Calculated properties

Task: estimate the WC result for Ti2CrSi6 [C222].
Answer: D(E) averaged from about 0.2 eV below to about 0.2 eV above EF 0.360 states/eV per atom

Q: What does PET-OMAD-S+D3(BJ) (machine-learned potential) give for demicheleite-(I) (bismuth thioiodide) [Pnma, #62] (-1.5% uniaxial strain along [010])?
A: The V/N is 27.2 Å³ per atom.
In experiments on unstrained BiSI (Pnma), the volume is 29.62 Å³/atom (diffraction).

Q: What does DFT-LDA give for NaCs3H4 [Pmmm]?
A: The ΔHf is -0.35 eV atom⁻¹.

Q: What does PET-OMAD-S (machine-learned potential) give for tantalum(V) oxide [Cmmm, #65] (-1.6% biaxial strain in the (001) plane)?
A: The total energy per atom referenced to zero strain is 13.30 meV atom⁻¹ and the average in-plane stress (tensile positive) is -10.09 GPa.

Task: estimate the DFT (PBE) result for CdAs [Pbca, #61].
Answer: ΔHf -0.08 eV atom⁻¹

Task: estimate the DFT (PBEsol) result for face-centered cubic copper (-3% biaxial strain in the (110) plane).
Answer: D(E) averaged from about 0.2 eV below to about 0.2 eV above EF 0.304 states/eV per atom and mean magnitude of the group velocity on the Fermi surface 10.78 10⁵ m/s

Q: What does DFT (PBEsol) give for Pd3Co3Si2Ge [Pm] (+2.25% shear strain between [001] and [010])?
A: The net magnetic moment μ is 0.22 μ_B/atom.

Q: What does SevenNet-0 (machine-learned potential) give for Ga2InScO6 [R3, #146]?
A: The lowest optical-branch frequency at the BZ center (negative for an imaginary mode) is 140.5 1/cm.

Q: What does SevenNet-l3i5 (machine-learned potential) give for MoV2HfN4 [P2/m, #10] (-2.4% biaxial strain in the (001) plane, other dimensions held)?
A: The total energy per atom referenced to zero strain is 21.91 meV atom⁻¹ and the average in-plane stress (tensile positive) is -16.42 GPa.

Q: What does DFT (PBE) give for ScYTi2O6 [P3m1, #156] (at 1.5 GPa)?
A: The ΔV/V is -1.059 %.

Task: estimate the PBE+D3(BJ) result for In4Se3S [P3m1].
Answer: a-axis length 3.990 Å, unit cell dimension c 16.58 Å, crystallographic density Dx 5.290 g cm⁻³ and mean nearest-neighbour distance 2.627 Å

Task: estimate the vdW-DF-C09 result for Ge2N2O [Cmc21, #36] (-1.5% uniaxial strain along [001]).
Answer: hole effective mass (harmonic mean over directions) 1.666 mₑ, total energy per atom referenced to zero strain 1.966 meV atom⁻¹ and uniaxial stress (tension positive) -3.148 GPa

Q: What does DFT (PBEsol) give for TiAg2Cs2Se4 [P42/mcm, #132] (on the lattice of Cs2Ag2TiS4)?
A: The hole effective mass (harmonic mean over directions) is 0.453 mₑ.

Q: What does DFT (PBEsol) give for ZnAlC [F-43m]?
A: The V/N is 12.0 Å³ per atom.

Q: What does MACE-MPA-0 (machine-learned potential) give for zinc tin nitride [R-3m, #166]?
A: The V/N is 11.7 Å³ per atom.

Task: estimate the r2SCAN meta-GGA result for Al2GaRu2Pt [Cmmm, #65] (at 5 GPa).
Answer: DOS(EF) 0.197 states/eV per atom

Task: estimate the DFT (PBE) result for RbLaHfZrO6 [Cm] (+1.5% shear strain between [010] and [001]).
Answer: calculated min. direct gap 3.522 eV

Q: What does PBE0 give for strontium magnesium tetrafluoride [P4/nmm, #129]?
A: The calculated energy band gap is 8.89 eV.

Task: estimate the HSE06 hybrid DFT result for Cs2SnBr6 [Fm-3m] (on the lattice of Cs2SnI6).
Answer: calculated energy band gap 2.83 eV

Task: estimate the GLLB-SC result for AgRbO [I4/mmm, #139] (-1.5% biaxial strain in the (100) plane).
Answer: calculated energy band gap 3.59 eV

Q: What does DFT (PBEsol) give for a nanosheet of WTaS2Se2 (remark: doubtful)?
A: The work function is 5.74 eV.

Q: What does r2SCAN meta-GGA give for ordered HgTe0.5S0.5 [Cm, #8] (on the lattice of Cd2TeS)?
A: The mean nearest-neighbour distance is 2.623 Å and the average of the 4 shortest interatomic distances from the Hg site is 2.697 Å.

Q: What does r2SCAN meta-GGA give for V2CrO3F3 [P21]?
A: The net magnetic moment μ is 0.78 μ_B/atom.

Task: estimate the PET-OMat-S (machine-learned potential) result for MgZnSe2 [R3m] (at 0.5 GPa).
Answer: V/N 25.0 Å³ per atom

Q: What does PBE+D3(BJ) give for TiMoSe4 [P-6m2]?
A: The V/N is 20.3 Å³ per atom.

Q: What does WC give for ordered Mg2Ge0.5Si0.5O4 [P3m1, #156] (+1.6% uniaxial strain along [0001])?
A: The average electron effective mass is 0.41 mₑ.

Q: What does DFT (PBEsol) give for YKO2 [R-3m, #166]?
A: The hole effective mass (harmonic mean over directions) is 1.028 mₑ.

Q: What does DFT (PBEsol) give for LiCuTi4S8 [F-43m] (remark: doubtful)?
A: The D(E) averaged from about 0.4 eV below to about 0.4 eV above EF is 0.488 states/eV per atom.

Task: estimate the PET-MAD-S 1.6+D3(BJ) (machine-learned potential) result for cubic double perovskite GaSr2SbO6.
Answer: V/N 12.1 Å³ per atom

Q: What does vdW-DF give for In2Ga2SSe3 [P3m1] (-3% biaxial strain in the (0001) plane, other dimensions held)?
A: The hole effective mass (harmonic mean over directions) is 0.391 mₑ.

Task: estimate the PBE+U result for Cr4Mn3AgO12 [Im-3].
Answer: a-axis length 7.469 Å

Q: What does DFT-LDA give for Ni [Fm-3m]?
A: The bulk modulus K is 251 GPa.
Measurements on it find a bulk modulus of 188 GPa (fcc, 0 K).